{"compound": "K2AuCoO4", "space_group": "#6", "method": "HSE06", "theoretical band gap [eV]": 4.04}
{"compound": "Pb3Zn2Se5", "space_group": "#160", "system": "at the lattice parameters of Pb3Zn2S5", "method": "HISS+SOC", "theoretical band gap [eV]": 0.62}
{"compound": "BaCN2", "space_group": "#166", "system": "ε_biax = -0.5% in the (0001) plane", "method": "HSE06", "theoretical band gap [eV]": 4.08}
{"compound": "Ca2Y2AgAuTe6", "space_group": "#38", "system": "+2% (001) biaxial strain, out-of-plane dimension fixed", "method": "HSE06", "theoretical band gap [eV]": 1.42}
{"compound": "ordered InP0.8Sb0.2", "space_group": "#119", "method": "HSE06", "theoretical band gap [eV]": 0.73}
{"compound": "WMoGeSi3", "space_group": "P4/mmm", "method": "MS2", "theoretical band gap [eV]": 0.00}
{"compound": "cubic BAs", "system": "+1% [001] uniaxial strain", "method": "DSH", "theoretical band gap [eV]": 1.80, "experiment": "unstrained BAs (cubic (zinc blende), F-43m): band gap 1.82 eV (single crystal, 300 K, UV-visible absorption)"}
{"compound": "Cs2ScInBr6", "space_group": "#148", "method": "HSE06", "theoretical band gap [eV]": 3.32}
{"compound": "InGa2Al3N6", "space_group": "#156", "method": "HISS+SOC", "theoretical band gap [eV]": 3.49}
{"compound": "AgGaSe2", "space_group": "#122", "system": "at the lattice parameters of AgGaS2", "method": "PBEsol", "theoretical band gap [eV]": 0.68, "experiment": "unstrained AgGaSe2 (I-42d): band gap 1.83 eV (direct)"}
{"compound": "LiSr2NS", "space_group": "#123", "method": "LDA", "remark": "doubtful: the gap is so narrow that the bands may be crossed or inverted", "theoretical band gap [eV]": 0.11}
{"compound": "ordered Cs3Au2Br0.5Cl0.5", "space_group": "#139", "method": "r2SCAN+SOC", "theoretical band gap [eV]": 2.01}
{"compound": "Ta5Nb", "space_group": "#65", "method": "PBEsol", "theoretical band gap [eV]": 0.00}
{"compound": "SnO", "space_group": "#31", "system": "ε_biax = +2% in the (001) plane", "method": "HSE06", "theoretical band gap [eV]": 2.20, "experiment": "unstrained SnO (P4/nmm): band gap 0.7 eV (indirect, approximate)"}
{"compound": "ordered In0.25Ga0.25Al0.5Sb", "space_group": "#82", "method": "vdW-DF2", "theoretical band gap [eV]": 0.00}
{"compound": "Mo2BC", "space_group": "#38", "method": "r2SCAN+rVV10", "theoretical band gap [eV]": 0.00, "experiment": "MoC0.5B0.5 (alloy, orthorhombic, Cmcm): band gap 0 eV (a metal, no gap)"}